Simulation summary

When Fe2BP3O12 (P63/m) is calculated with r²SCAN+U, the shear modulus is 47 GPa and the Young's modulus of elasticity is 117 GPa. When Chevrel phase MgMo₆S₈ is calculated with DFT (PBE), the formation energy is -0.8 eV atom⁻¹. When rhenium trioxide (P6₃/mmc, No. 194) is calculated with DFT (PBE), the calculated density is 7.20 g/cc, the ΔE vs. competing phases is 473 meV atom⁻¹, the cohesive energy is 5.50 eV atom⁻¹ and the D(E_F) is 0.38 per eV per atom. In experiments on ReO3 (D0_9, Pm-3m), the density is 7.38 g/cm³. We ran r²SCAN+U+rVV10 on Cs₃Mo₂Br₃Cl₆ (R3m, No. 160) and found that its volume is 31 Å3/atom. When KYBe₄N₄ (P4/mcc, No. 124) is calculated with r²SCAN+rVV10, the formation energy is -1.2 eV atom⁻¹. When thallium(I) oxide (P4₂/nmc, No. 137) is calculated with HSE06 hybrid DFT, the calculated direct gap E_g^dir is 1.28 eV. We ran HSEsol on NaGaSiS₄ (I4̄, No. 82) and found that its total magnetic moment per atom is 0.0 μ_B/atom. We ran r2SCAN meta-GGA on HfBeSi (P6₃/mmc, No. 194) and found that its shear modulus is 126.8 GPa and its Young's modulus of elasticity is 298 GPa. When SrCaIn₄P₄ (P3̄m1, No. 164) is calculated with HSEsol, the volume is 25 Å3/atom. When RbPbVO4 (P-1) (no spin) is calculated with r2SCAN meta-GGA, the calculated density is 4.61 g/cc and the cohesive energy is 4.98 eV atom⁻¹. When O3-NaTiO2 (R-3m) is calculated with DFT (PBE), the formation energy is -2.4 eV atom⁻¹. When LiAlH4 (P3121) is calculated with r2SCAN meta-GGA, the shear modulus is 4 GPa and the Young's modulus of elasticity is 10 GPa. We ran r²SCANh on K₂LiAlP₂ (P4̄m2, No. 115) and found that its formation energy is -0.7 eV atom⁻¹. We ran r2SCAN meta-GGA on YbYAlO₄ (I4mm, No. 107) and found that its volume is 11 Å3/atom. We ran HSEsol on copper barium tin selenide (Ama2, No. 40) and found that its volume is 26 Å3/atom. In the lab, it shows a volume of 26.37 Å³/atom (298 K, diffraction). When CaCoO₃ (Fdd2, No. 43) is calculated with r2SCAN meta-GGA, the formation energy is -1.8 eV atom⁻¹. When LuCuSn (F4̄3m, No. 216) is calculated with DFT (PBE), the calculated density is 9.07 g/cc, the ΔE vs. competing phases is -88 meV atom⁻¹, the cohesive energy is 4.16 eV atom⁻¹ and the D(E_F) is 0.16 per eV per atom. We ran r2SCAN meta-GGA on Mg₂ZnN₂ (P3m1, No. 156) and found that its total magnetic moment per atom is 0.0 μ_B/atom. When MgAl2Sb2Te (Imm2) is calculated with HSEsol, the calculated direct gap E_g^dir is 2.30 eV, the calculated density is 4.12 g/cc and the ΔE vs. competing phases is 64 meV atom⁻¹. We ran DD-r²SCANH with spin-orbit coupling on Cs₂NiSb₂ (Cmcm, No. 63) and found that its calculated band-gap energy is 1.4 eV. We ran r2SCAN meta-GGA on SrAlSi (P-6m2) and found that its calculated density is 3.17 g/cc, its ΔE vs. competing phases is -36 meV atom⁻¹, its cohesive energy is 3.82 eV atom⁻¹ and its D(E_F) is 0.39 per eV per atom. We ran r²SCAN+U on CaYMoO₄ (Imma, No. 74) and found that its formation energy is -3.0 eV atom⁻¹. We ran r2SCAN meta-GGA on scheelite-type PWO and found that its calculated density is 8.36 g/cc, its ΔE vs. competing phases is -66 meV atom⁻¹ and its cohesive energy is 5.78 eV atom⁻¹. Measurements on it find a density of 8.28 g/cm³ (tetragonal). When cubic antiperovskite Ca₃AsN is calculated with HSE06 hybrid DFT, the calculated band-gap energy is 1.5 eV. When V₂Al(101) surface (I4/mmm, No. 139) is calculated with r2SCAN meta-GGA, the work function Φ is 3.1 eV. When CsMn₄As₃ (P3̄m1, No. 164) is calculated with r²SCAN+rVV10, the formation energy is -0.5 eV atom⁻¹. When CaPtF₄ (I4/mcm, No. 140) is calculated with r2SCAN meta-GGA, the volume is 14 Å3/atom. We ran DFT (PBE) on thallium(I) iodide (F4̄3m, No. 216) and found that its calculated density is 4.38 g/cc, its ΔE vs. competing phases is 81 meV atom⁻¹ and its cohesive energy is 2.26 eV atom⁻¹. Experiment gives TlI (Cmcm) a cohesive energy of 425 kJ/mol (heats of formation). Experiment gives TlI (yellow rhombic, Cmcm) a density of 7.1 g/cm³. We ran r2SCAN meta-GGA on WFe₃Co₂Al₄ (P4/nmm, No. 129) and found that its total magnetic moment per atom is 0.0 μ_B/atom. We ran r2SCAN meta-GGA on Ba₂YAlO₅ (P2₁/m, No. 11) and found that its calculated density is 5.41 g/cc, its ΔE vs. competing phases is -6 meV atom⁻¹ and its cohesive energy is 6.24 eV atom⁻¹. We ran r²SCAN+U on IrVCl₆ (R3̄, No. 148) and found that its calculated density is 4.58 g/cc. When Rh₉Te (P4/nmm, No. 129) (no spin) is calculated with DFT (PBE), the calculated band-gap energy is 0.0 eV.